Simulation summary

According to rev-vdW-DF2, Sn$_{5}$MgS$_{6}$ [P4mm, #99] (remark: doubtful: the gap is so narrow that the bands may be inverted) has a conduction-band effective mass of 0.87 m_e.

According to LDA, GeSi3 [P-4m2] has a lowest Γ-point phonon frequency excluding acoustic modes (imaginary reported as negative) of 121.0 cm^-1.

At the SevenNet-0 (machine-learned potential) level, IrZrP$_{2}$ [P4/nmm, #129] shows a heat of formation of -0.91 eV per atom.

At the PBEsol level, Si$_{2}$CGe [Pmm2, #25] shows a D(E) averaged from about 0.2 eV below to about 0.2 eV above E$_{F}$ of 0.137 states/eV per atom and a mean magnitude of the group velocity on the Fermi surface of 5.035 10⁵ m/s.

At the LDA level, ZrWN$_{2}$ [Pmm2, #25] (in the VWN$_{2}$ lattice) shows a calculated bandgap of 0.00 eV.

At the PBE+D3(BJ) level, HfS$_{2}$ (hafnium disulphide) [P$\bar{3}$m1, #164] (in the PtS$_{2}$ lattice) (remark: without LO-TO splitting) shows an ω$_{max}$(Γ) of 417 cm^-1. Measurements on unstrained HfS2 (1T, P-3m1) find a highest zone-centre phonon of 340.2 cm⁻¹ (300 K, Raman scattering).

According to HSE06@PBE, ordered Hg$_{0.25}$Zn$_{0.75}$S [P$\bar{4}$m2, #115] (-2.4% (001) biaxial strain) has a calculated minimum direct energy gap of 2.244 eV.

According to PBEsol, WMoO6 [P21] (-3% uniaxial strain along [010]) has a cell parameter a of 3.910 Å, a b lattice parameter of 7.362 Å, a D$_{calc}$ of 5.748 g cm⁻³ and a nearest-neighbor distance averaged over all atoms of 1.777 Å.

According to PBE, ordered Sr$_{0.5}$Ca$_{0.5}$TiO$_{3}$ [Cmcm, #63] (-1% (001) biaxial strain) (remark: doubtful) has a conduction-band effective mass of 0.67 m_e.

At the PET-MAD-S 1.6 (machine-learned potential) level, ordered Cd$_{0.625}$Zn$_{0.375}$Te [Cm, #8] shows a G$_{Hill}$ of 16.19 GPa, a polycrystalline Young's modulus (Hill) of 42.89 GPa, a ν$_{VRH}$ of 0.325, a longitudinal wave speed c$_{L}$ in a polycrystal of 3.315 km/s, a polycrystalline shear wave velocity of 1.689 km/s and a θ$_{D}$ from the mean sound velocity of 176.5 K.

At the PBE+U level, Ca$_{5}$Mn$_{4}$O$_{9}$ [Cm, #8] shows a cell parameter a of 17.11 Å, a b lattice parameter of 3.325 Å, a unit cell dimension c of 9.884 Å and a ∠(a, c) of the conventional cell of 124.9 deg.

According to LDA, Ge2Si4C [Cm] (-1% biaxial strain in the (010) plane) has a D(E) averaged from about 0.4 eV below to about 0.4 eV above E$_{F}$ of 0.070 states/eV per atom, an E(ε) − E(0) of 2.628 meV/atom and a direction-averaged in-plane stress σ$_{ip}$ (positive for tension) of -2.512 GPa.

According to PET-OMat-S (machine-learned potential), Mg$_{4}$HfSnSi$_{2}$N$_{8}$ [P1, #1] has a lowest Γ-point phonon frequency excluding acoustic modes (imaginary reported as negative) of 118.2 cm^-1.

According to PET-OMAD-S (machine-learned potential), GaB2N2As [P3m1] has a heat of formation of -0.27 eV per atom.

According to PBE+U, KLaVO$_{4}$ [Pbcm, #57] has a net magnetic moment μ of 0.00 μB per atom.

According to PBEsol, ScInN2 [Pmn21] (+2.4% uniaxial strain along [001]) has a low-frequency dielectric constant of 12.6.

According to PBE, Ti5Si3 [P63/mcm] has a D(E) averaged from about 0.4 eV below to about 0.4 eV above E$_{F}$ of 0.729 states/eV per atom.

At the PET-MAD-S 1.6 (machine-learned potential) level, GaAl$_{2}$As$_{3}$ [P3m1, #156] shows a bulk modulus K of 67 GPa.

At the LDA (VWN) level, CrBr$_{2}$ (chromium dibromide) [C2/m, #12] (remark: not the ground state) shows a net magnetic moment μ of 1.33 μB per atom.

According to PET-OMat-S (machine-learned potential), 2H-aluminum nitride (under uniaxial strain of -0.75% in the [11$\bar{2}$0] direction) has a mean atomic volume of 10.6 Å³ per atom. In experiments on unstrained AlN (P63mc), the volume is 10.43 Å³/atom (diffraction).

According to PBEsol, Zn$_{2}$TiSnO$_{6}$ [R3, #146] (in the Cd$_{2}$TiSnO$_{6}$ lattice) (remark: doubtful) has a m$_{h}$* (harmonic average over directions) of 1.269 m_e.

At the LDA level, NaCl-type barium monoxide (at p = 1 GPa) shows a m$_{h}$* (harmonic average over directions) of 0.897 m_e.

At the PBEsol level, CoNi2Al3 [P4/mmm] (+1% biaxial strain in the (001) plane) shows a cell parameter a of 2.886 Å, a unit cell dimension c of 16.94 Å, a D$_{calc}$ of 6.057 g cm⁻³, a nearest-neighbor distance averaged over all atoms of 2.476 Å, a shortest bond length from Al to its first coordination sphere of 2.461 Å and a maximum distance from Al to its first-shell neighbors of 2.886 Å.

At the SCAN level, Sr$_{2}$PbRuO$_{6}$ [I4/m, #87] shows a net magnetic moment μ of 0.00 μB per atom.

At the PBE level, Pb$_{4}$SnSe$_{5}$ [I4/mmm, #139] (uniaxial [001] strain of +1.6%, laterally clamped) shows a nearest-neighbor distance averaged over all atoms of 3.090 Å, a shortest bond length from Se to its first coordination sphere of 3.080 Å and a maximum distance from Se to its first-shell neighbors of 3.201 Å.

According to PBEsol, AuCuO [Cmme, #67] has a mean atomic volume of 14.8 Å³ per atom.

According to r²SCAN, V3Pb [P63/mmc] (-1% biaxial strain in the (0001) plane) has a D(E) averaged from about 0.2 eV below to about 0.2 eV above E$_{F}$ of 1.195 states/eV per atom, an E(ε) − E(0) of 2.598 meV/atom and a direction-averaged in-plane stress σ$_{ip}$ (positive for tension) of -2.406 GPa.

According to PBEsol, BaCuF$_{4}$ [Cmc2$_{1}$, #36] (under uniaxial strain of -2% in the [100] direction) (remark: doubtful) has a uniaxial normal stress (compression negative) of -1.106 GPa.

At the PBE level, Nb$_{4}$CN$_{3}$ [P$\bar{3}$m1, #164] shows a D(E) averaged from about 0.4 eV below to about 0.4 eV above E$_{F}$ of 0.405 states/eV per atom.

At the PBEsol level, NbWO$_{5}$ [Amm2, #38] shows a mean atomic volume of 13.5 Å³ per atom.

At the revTPSS level, Ba$_{2}$PbRuO$_{6}$ [C2/m, #12] (remark: doubtful: it includes the strain energy of another functional's geometry) shows a heat of formation of -1.69 eV per atom.

According to HSE06@PBE, CsGaF$_{4}$ [I$\bar{4}$m2, #119] has a calculated minimum direct energy gap of 7.863 eV.